Simulation summary

* rhombohedral Bi<sub>2</sub>Te<sub>3</sub> (R-3m): DFT (LDA) Hill shear modulus 27.90 GPa, Young's modulus (Voigt–Reuss–Hill average) 70.55 GPa, c<sub>11</sub> 87.81 GPa, c<sub>12</sub> 23.48 GPa, c<sub>13</sub> 38.87 GPa [lab value: shear modulus 18 GPa (polycrystal, 300 K, resonant ultrasound), Young's modulus 32 GPa, C11 68.47 GPa (single crystal, 300 K, sound velocity), C12 21.77 GPa (single crystal, 300 K), C13 27.04 GPa (single crystal, 300 K)]
* Hf3N4 (Fd-3m): DFT (PBE) Hill shear modulus 95.00 GPa, Young's modulus (Voigt–Reuss–Hill average) 249.3 GPa, c<sub>11</sub> 319.8 GPa, c<sub>12</sub> 171.9 GPa, c<sub>44</sub> 112.3 GPa
* wurtzite BN: PET-OMat-S (machine-learned potential) Hill shear modulus 376.2 GPa, Young's modulus (Voigt–Reuss–Hill average) 837.2 GPa, c<sub>11</sub> 910.3 GPa, c<sub>12</sub> 143.6 GPa, c<sub>13</sub> 28.09 GPa, c<sub>33</sub> 1021 GPa [lab value: BN (cubic, F-43m): shear modulus 409 GPa (isotropic average); BN (phase not stated): Young's modulus 33.8 GPa (ceramic, 298 K, perpendicular to grain)]
* monoclinic Pt<sub>5</sub>Ni<sub>3</sub>Ge<sub>2</sub>Si<sub>6</sub> (Pm): PET-OMat-S (machine-learned potential) Hill shear modulus 58.23 GPa, Young's modulus (Voigt–Reuss–Hill average) 155.7 GPa, ν (Hill average) 0.337, polycrystalline longitudinal elastic wave velocity v<sub>l</sub> 4.749 km s⁻¹, aggregate shear-wave velocity V<sub>S</sub> 2.357 km s⁻¹, θ<sub>D</sub> from elastic constants 322.9 K
* cubic Au<sub>3</sub>Al (Pm-3m): PET-OMAD-S (machine-learned potential) Hill shear modulus 9.78 GPa, Young's modulus (Voigt–Reuss–Hill average) 28.70 GPa, c<sub>11</sub> 160.0 GPa, c<sub>12</sub> 136.5 GPa, c<sub>44</sub> 8.68 GPa, ν (Hill average) 0.467
* sphalerite (ZnS): Stillinger-Weber (force field) Hill shear modulus 21.82 GPa, Young's modulus (Voigt–Reuss–Hill average) 59.93 GPa, c<sub>11</sub> 104.4 GPa, c<sub>12</sub> 66.09 GPa, c<sub>44</sub> 23.78 GPa [lab value: shear modulus 33 GPa (cubic, 293 K, polycrystal average from single-crystal data), Young's modulus 74.5 GPa (zinc blende), C11 98.1 GPa (zinc blende), C12 65 GPa (cubic, single crystal), C44 46.13 GPa (sphalerite, 298 K)]
* hexagonal YSi<sub>2</sub>: PET-MAD-S 1.6 (machine-learned potential) Hill shear modulus 29.20 GPa, Young's modulus (Voigt–Reuss–Hill average) 78.24 GPa, c<sub>11</sub> 118.0 GPa, c<sub>12</sub> 89.57 GPa, c<sub>13</sub> 42.23 GPa, c<sub>33</sub> 149.4 GPa
* cubic InW<sub>3</sub> (Fm-3m): PET-MAD-S 1.6 (machine-learned potential) Hill shear modulus 49.30 GPa, Young's modulus (Voigt–Reuss–Hill average) 138.6 GPa, c<sub>11</sub> 251.8 GPa, c<sub>12</sub> 240.5 GPa, c<sub>44</sub> 138.4 GPa, ν (Hill average) 0.405
* CaFCl (P4/nmm): DFT (LDA) Hill shear modulus 35.87 GPa, Young's modulus (Voigt–Reuss–Hill average) 92.10 GPa, c<sub>11</sub> 123.6 GPa, c<sub>12</sub> 43.32 GPa, c<sub>13</sub> 54.89 GPa
* orthorhombic Bi<sub>2</sub>O<sub>3</sub> (Fdd2): PET-OMAD-S (machine-learned potential) Hill shear modulus 19.07 GPa, Young's modulus (Voigt–Reuss–Hill average) 50.45 GPa [lab value: Bi2O3 (β (tetragonal)): Young's modulus 90 GPa (490 nm film on fused quartz, (021) oriented, nanoindentation)]
* Cs2K3AgO2Te (P-4m2): MACE-MPA-0 (machine-learned potential) Hill shear modulus 9.93 GPa, Young's modulus (Voigt–Reuss–Hill average) 25.66 GPa, c<sub>11</sub> 34.82 GPa, c<sub>12</sub> 9.50 GPa, c<sub>13</sub> 13.46 GPa, c<sub>33</sub> 45.96 GPa
* AgSbI4 (P3m1): DFT (LDA) Hill shear modulus 7.41 GPa, Young's modulus (Voigt–Reuss–Hill average) 20.76 GPa, c<sub>11</sub> 39.95 GPa, c<sub>12</sub> 29.49 GPa, c<sub>13</sub> 30.44 GPa, c<sub>33</sub> 58.18 GPa